crystal  space group  case  method  remark  result  lab value
CoCsO2  P4/nmm  -  r²SCAN+SOC  not the ground state  mean electron mass 3.58 m_e  -
AlCu  Pm-3m  -  PET-OMat-S (machine-learned potential)  -  highest zone-centre vibration of the computed cell 312.8 cm⁻¹  -
RuCrTa2  Fm-3m  on the lattice of Ta2WRu  rMS-RPBEl  -  density of states within about 0.2 eV of the Fermi level 0.269 states/eV per atom; mean Fermi velocity 4.500 10⁵ m/s; largest spin moment on one atom 0.000 μB  -
Bi2O2S  Pnnm  +0.5% uniaxial strain along [001]  HSE06  -  lowest optical phonon at the zone centre (negative if imaginary) 11.30 cm⁻¹  -
Sr2HFCl2  P-4m2  -  SevenNet-l3i5+D3(BJ) (machine-learned potential)  -  energy of formation -2.56 eV/atom  -
AlIrMnTa  F-43m  +0.75% uniaxial strain along [111]  PBEsol  without LO-TO splitting  top optical phonon 319 cm-1  -
Au4MnTi  Cmmm  -  PBEsol+DMFT  -  largest lasting moment of a d shell in the paramagnet 3.946 μB; largest instantaneous moment of a d shell 4.027 μB  -
Pd2AgAl  P4/mmm  -  PBEsol  without LO-TO splitting  top optical phonon 330 cm-1  -
rock salt GaN  -  -  HISS  -  volume 9.1 Å³/atom  GaN (P63mc): volume = 11.52 Å³/atom (diffraction)
CuBaSi  P6_3/mmc  -  HSE12s+SOC  -  volume 25.8 Å³/atom  -
LaZn2Ca  Fm-3m  -  HSE06  -  volume 26.2 Å³/atom  -
Nb3MoRu2  P4/mmm  -  PET-OMat-S (machine-learned potential)  -  volume 16.4 Å³/atom  -